1. zinc oxide ZnO (P6<sub>3</sub>/mmc): LDA volume 13 Å³ per atom [experiment: ZnO (P63mc): volume 11.90 Å³/atom (293 K, diffraction)]
2. MoSnS4 (Cmmm), at 2 GPa: SevenNet-0 (machine-learned potential) volume 21 Å³ per atom
3. TaSiC2 (P3m1), +0.5% biaxial strain in the (0001) plane: PBE volume 12 Å³ per atom
4. SnSi<sub>6</sub>C<sub>7</sub> (R3m), -0.75% uniaxial strain along [0001]: PET-MAD-S 1.6+D3(BJ) (machine-learned potential) volume 11 Å³ per atom